| Crystal | Symmetry | lab value | Method | Remark | Result |
|---|---|---|---|---|---|
| IrZrBa | No. 129 | - | r²SCAN | - | density 8.189 g/cm³; mean distance to the nearest neighbour 2.999 Å; lattice constant a 4.681 Å; lattice constant c 7.789 Å; mean distance from the Ir site to its 4 nearest neighbours 2.685 Å |
| Cu3SrBaO5 | No. 38 | - | r²SCAN | - | density 5.843 g/cm³; mean distance to the nearest neighbour 2.055 Å; lattice constant a 3.667 Å; lattice constant b 3.959 Å; lattice constant c 19.41 Å; mean distance from Sr to its 8 nearest neighbours 2.673 Å |
| IrTi3Sc2 | No. 166 | - | r²SCAN | - | density 6.276 g/cm³; mean distance to the nearest neighbour 2.798 Å; lattice constant a 5.550 Å; lattice constant c 12.67 Å; mean distance from the Sc site to its 16 nearest neighbours 3.216 Å |
| CoIrNi2Cu8 | I4/mmm | - | r²SCAN | - | density 10.54 g/cm³; mean distance to the nearest neighbour 2.500 Å; lattice constant a 3.566 Å; lattice constant c 21.73 Å; mean distance from Ir to its 12 nearest neighbours 2.584 Å; mean distance from Co to its 12 nearest neighbours 2.584 Å |
| InZrTi | No. 194 | - | r²SCAN | - | density 6.922 g/cm³; mean distance to the nearest neighbour 2.863 Å; lattice constant a 4.863 Å; lattice constant c 5.947 Å; mean distance from the Ti site to its 11 nearest neighbours 3.039 Å |
| SrRbH2F | No. 123 | - | HSE | - | density 2.940 g/cm³; mean distance to the nearest neighbour 2.583 Å; lattice constant a 4.817 Å; lattice constant c 4.724 Å; mean distance from the Sr site to its 6 nearest neighbours 2.393 Å |
| Al4Ta2Hf | No. 139 | - | r²SCAN | - | density 8.921 g/cm³; mean distance to the nearest neighbour 2.673 Å; lattice constant a 6.690 Å; lattice constant c 5.392 Å; mean distance from the Hf site to its 4 nearest neighbours 2.887 Å |
| PbBaSO6 | No. 149 | - | HSE | - | density 6.017 g/cm³; mean distance to the nearest neighbour 1.842 Å; lattice constant a 5.184 Å; lattice constant c 5.603 Å; mean distance from the Ba site to its 6 nearest neighbours 2.685 Å |
| CaAg2SiSe4 | I-42m | - | r²SCAN | - | density 5.149 g/cm³; mean distance to the nearest neighbour 2.480 Å; lattice constant a 7.255 Å; lattice constant c 7.351 Å; mean distance from the Ca site to its 8 nearest neighbours 3.266 Å |
| Zn2SnS4 | I-4 | - | r²SCAN | - | density 4.002 g/cm³; mean distance to the nearest neighbour 2.350 Å; lattice constant a 5.374 Å; lattice constant c 10.85 Å; mean distance from the S site to its 3 nearest neighbours 2.367 Å |
| Zn3MgSeTe2S | No. 6 | - | r²SCAN | - | density 4.721 g/cm³; mean distance to the nearest neighbour 2.481 Å; lattice constant a 7.213 Å; lattice constant b 4.162 Å; lattice constant c 7.279 Å; β of the conventional cell 109.2 ° |
| aluminium orthovanadate | No. 227 | - | r²SCAN | - | density 3.599 g/cm³; mean distance to the nearest neighbour 1.724 Å; lattice constant a 8.061 Å; mean distance from the Al site to its 8 nearest neighbours 2.562 Å |
| PbPdS4 | No. 12 | - | r2SCAN+D3(BJ) | - | density 5.826 g/cm³; mean distance to the nearest neighbour 2.446 Å; lattice constant a 10.97 Å; lattice constant b 3.683 Å; lattice constant c 6.364 Å; β of the conventional cell 101.6 ° |
| PTaO4 | Amm2 | - | r²SCAN | - | density 4.628 g/cm³; mean distance to the nearest neighbour 1.695 Å; lattice constant a 6.593 Å; lattice constant b 5.484 Å; lattice constant c 5.477 Å; mean distance from the P site to its 6 nearest neighbours 2.825 Å |
| In2Al2As3Bi | No. 160 | - | r²SCAN | - | density 5.368 g/cm³; mean distance to the nearest neighbour 2.558 Å; lattice constant a 4.260 Å; lattice constant c 42.37 Å; mean distance from the Bi site to its 4 nearest neighbours 2.817 Å |
| Ti3MoCu2 | P-3m1 | - | r²SCAN | - | density 6.902 g/cm³; mean distance to the nearest neighbour 2.664 Å; lattice constant a 4.370 Å; lattice constant c 5.334 Å; mean distance from the Cu site to its 14 nearest neighbours 2.850 Å |
| Zn2CuNiPd2Ti2 | No. 115 | - | r²SCAN | - | density 8.448 g/cm³; mean distance to the nearest neighbour 2.602 Å; mean distance from the Pd site to its 8 nearest neighbours 2.617 Å |
| PbP | No. 160 | - | r2SCAN+rVV10 | - | density 7.050 g/cm³; mean distance to the nearest neighbour 2.647 Å; lattice constant a 4.075 Å; mean distance from the Pb site to its 4 nearest neighbours 2.751 Å |
| LaPbO2Br | No. 107 | - | r²SCAN | - | density 6.832 g/cm³; mean distance to the nearest neighbour 2.564 Å; lattice constant a 4.103 Å; lattice constant c 13.23 Å; mean distance from the La site to its 4 nearest neighbours 2.340 Å |
| SnIrMn2 | No. 216 | - | r²SCAN | not the ground state | density 10.86 g/cm³; mean distance to the nearest neighbour 2.754 Å; lattice constant a 6.361 Å; mean distance from the Ir site to its 8 nearest neighbours 2.754 Å |
| Au2PtHf | No. 123 | - | r²SCAN | - | density 18.01 g/cm³; mean distance to the nearest neighbour 2.822 Å; lattice constant a 3.991 Å; lattice constant c 4.444 Å; mean distance from the Au site to its 12 nearest neighbours 2.932 Å |
| FeSrGe | No. 129 | - | GGA-PBEsol | not the ground state | density 5.276 g/cm³; mean distance to the nearest neighbour 2.616 Å; lattice constant a 3.879 Å; lattice constant c 9.039 Å; mean distance from the Fe site to its 4 nearest neighbours 2.375 Å |
| scandium orthoarsenate | No. 14 | - | r²SCAN | - | density 4.883 g/cm³; mean distance to the nearest neighbour 1.859 Å; lattice constant a 5.442 Å; lattice constant b 4.577 Å; lattice constant c 5.336 Å; β of the conventional cell 109.8 ° |
| LiBaScAs2 | I-4m2 | - | r²SCAN | - | density 4.431 g/cm³; mean distance to the nearest neighbour 2.825 Å; lattice constant a 4.321 Å; lattice constant c 13.61 Å; mean distance from the As site to its 4 nearest neighbours 2.631 Å |
| HgGeSe | No. 156 | - | GGA-PBEsol | - | density 8.278 g/cm³; mean distance to the nearest neighbour 2.735 Å; lattice constant a 3.876 Å; lattice constant c 5.432 Å; mean distance from the Ge site to its 6 nearest neighbours 2.784 Å |
| YAt3 | No. 63 | - | r2SCAN+D3(BJ) | - | density 7.451 g/cm³; mean distance to the nearest neighbour 3.189 Å; lattice constant a 4.222 Å; lattice constant b 14.51 Å; lattice constant c 10.46 Å; mean distance from Y to its 6 nearest neighbours 3.203 Å |
| Al4InSb5 | No. 8 | - | r²SCAN | - | density 4.528 g/cm³; mean distance to the nearest neighbour 2.686 Å; lattice constant a 14.65 Å; lattice constant b 4.420 Å; lattice constant c 10.82 Å; β of the conventional cell 119.5 ° |
| sodium tetrathiophosphate | No. 31 | Na3PS4 (cubic, I-43m): density 2.2 g/cm³ (approximate value) | HSE | - | density 1.817 g/cm³; mean distance to the nearest neighbour 2.298 Å; lattice constant a 8.438 Å; lattice constant b 7.289 Å; lattice constant c 6.782 Å; mean distance from the Na site to its 4 nearest neighbours 2.787 Å |
| Ru4As6BiP | No. 8 | - | r²SCAN | - | density 8.702 g/cm³; mean distance to the nearest neighbour 2.466 Å; lattice constant a 10.99 Å; lattice constant b 6.051 Å; lattice constant c 8.298 Å; β of the conventional cell 130.9 ° |
| GaPdV2 | No. 123 | - | r²SCAN | - | density 8.381 g/cm³; mean distance to the nearest neighbour 2.552 Å; lattice constant a 3.609 Å; lattice constant c 4.228 Å; mean distance from the Pd site to its 12 nearest neighbours 2.704 Å |
| alpha-Sr2CrO4 | I4/mmm | a = 3.819, c = 12.505 Å (powder XRD) | GGA-PBEsol | - | density 5.488 g/cm³; mean distance to the nearest neighbour 2.072 Å; lattice constant a 3.752 Å; lattice constant c 12.52 Å; mean distance from the Sr site to its 9 nearest neighbours 2.618 Å |
| Cu4InEr | No. 216 | - | GGA-PBEsol | - | density 9.885 g/cm³; mean distance to the nearest neighbour 2.656 Å; lattice constant a 7.116 Å; mean distance from the In site to its 16 nearest neighbours 2.982 Å |